Calculated properties

When the Pt-Cu compound PtCu3 in Pm-3m is calculated with RPBE, the lattice constant a is 3.763 Å. Measurements on it find a = 3.717 Å (cubic). When Sr4V2O4(Se2O5)(SeO3)4 in Fdd2 is calculated with LAK, the lattice constant a is 12.231 Å, the lattice constant b is 25.414 Å and the lattice constant c is 12.911 Å. Measurements on it find a = 12.158, b = 25.161, c = 12.859 Å (296 K, diffraction, on the paper's own axes). When TbScO3 in Pnma is calculated with revPBE+D3, the lattice constant a is 5.732 Å, the lattice constant b is 7.915 Å and the lattice constant c is 5.435 Å. In the lab, TbScO3 (Pnma) shows a = 5.729, b = 7.917, c = 5.465 Å (diffraction, on the paper's own axes). When D023 Al3Zr is calculated with r²SCAN, the lattice constant a is 3.999 Å and the lattice constant c is 17.212 Å. Experimentally, it has a = 4.01, c = 17.29 Å (Al3Zr type (D0_23)). When MoSi2-type CuHf2 in I4/mmm is calculated with HSEsol, the lattice constant a is 3.143 Å and the lattice constant c is 11.181 Å. In the lab, CuHf2 (I4/mmm) shows a = 3.164, c = 11.153 Å (C11b). When C15 LaRu2 in Fd-3m is calculated with r²SCAN, the lattice constant a is 7.689 Å. In the lab, it shows a = 7.702 Å (experimental value quoted from Compton and Matthias). We ran HSE06 on bixbyite In2O3 in Ia-3 and found that its lattice constant a is 10.138 Å. As measured, In2O3 (Ia-3) has a = 10.117 Å (bixbyite). When hexagonal close-packed Zn is calculated with optB86b-vdW, the lattice constant a is 2.609 Å and the lattice constant c is 5.026 Å. When Zn (P63/mmc) is measured, a = 2.659, c = 4.936 Å (hcp, 293 K). We ran MS2 on NaCl-type YbS and found that its lattice constant a is 5.507 Å. Measurements on it find a = 5.677 Å. We ran RPBE on barium cobalt fluoride (BaCoF4) in Cmc2_1 and found that its lattice constant a is 4.281 Å, its lattice constant b is 15.354 Å and its lattice constant c is 6.037 Å. When it is measured, a = 4.217, b = 14.657, c = 5.866 Å (296 K, diffraction, on the paper's own axes). When B2 RuSc is calculated with vdW-DF3-opt2, the lattice constant a is 3.182 Å. When RuSc (Pm-3m) is measured, a = 3.203 Å (CsCl type). When L21 InMnNi2 is calculated with r²SCAN, the lattice constant a is 6.027 Å. When it is measured, a = 6.075 Å (diffraction). When α-KHF2 in I4/mcm is calculated with BEEF-vdW, the lattice constant a is 5.837 Å and the lattice constant c is 6.991 Å. In the lab, it shows a = 5.68, c = 6.82 Å (F5_2 type). When lead oxide (PbO) in P4/nmm is calculated with PBE, the lattice constant a is 4.056 Å and the lattice constant c is 5.616 Å. As measured, it has a = 3.97 Å (tP4). When lithium indium sulfide (LiInS2) in Pna2_1 is calculated with rVV10, the lattice constant a is 6.964 Å, the lattice constant b is 8.075 Å and the lattice constant c is 6.566 Å. When LiInS2 (Pna21) is measured, a = 6.874, b = 8.033, c = 6.462 Å (orthorhombic wurtzite-type (beta-NaFeO2 type), Pna21 setting, X-ray diffraction, on the paper's own axes). When rubidium tin bromide (RbSn2Br5) in I4/mcm is calculated with BLYP, the lattice constant a is 9.012 Å and the lattice constant c is 15.939 Å. Experimentally, RbSn2Br5 (I4/mcm) has a = 8.433, c = 14.735 Å (tetragonal, (NH4)Pb2Br5 type, 295 K, neutron powder diffraction). When NZP-type RbTi2P3O12 is calculated with r2SCAN+D4, the lattice constant a is 8.311 Å and the lattice constant c is 23.634 Å. Measurements on it find a = 8.35, c = 23.43 Å (rhombohedral). We ran B3LYP on CsGdCdSe3 in Cmcm and found that its lattice constant a is 4.400 Å, its lattice constant b is 16.596 Å and its lattice constant c is 11.502 Å. Experimentally, it has a = 4.278, b = 15.832, c = 11.155 Å (153 K, diffraction, on the paper's own axes). When lacunar spinel V4GaSe8 in F-43m is calculated with revPBE, the lattice constant a is 10.330 Å. Measurements on it find a = 10.141 Å (cubic lacunar spinel, powder, 300 K, x-ray diffraction). We ran rVV10 on CsCl-type AgLa in Pm-3m and found that its lattice constant a is 3.846 Å. Experiment gives it a = 3.792 Å (1.8 K, neutron diffraction). We ran PBE on monazite-type SrSeO4 and found that its lattice constant a is 6.971 Å, its lattice constant b is 7.482 Å, its lattice constant c is 8.771 Å and its cell angle β is 126.56 degrees. When it is measured, b = 7.34 Å (single crystal, single-crystal X-ray diffraction, on the paper's own axes). We ran r2SCAN+rVV10 on antifluorite Be2B in Fm-3m and found that its lattice constant a is 4.568 Å. In the lab, Be2B (Fm-3m) shows a = 4.67 Å (cubic). When beta-GeS2 in P21/c is calculated with PBE (remark: it relaxed far from the starting structure), the lattice constant a is 6.882 Å, the lattice constant b is 16.602 Å, the lattice constant c is 13.352 Å and the cell angle β is 91.58 degrees. As measured, it has a = 6.695, b = 16.037, c = 11.423 Å (monoclinic layered, single crystal, 300 K, single-crystal X-ray diffraction, on the paper's own axes). We ran vdW-DF-cx on Sn2P2Se6 in P21/c and found that its lattice constant a is 6.831 Å, its lattice constant b is 7.617 Å, its lattice constant c is 11.532 Å and its cell angle β is 124.63 degrees. Experiment gives Sn2P2Se6 (P21/c) a = 6.808, b = 7.682, c = 11.667 Å (single crystal, 293 K, single-crystal X-ray diffraction, on the paper's own axes).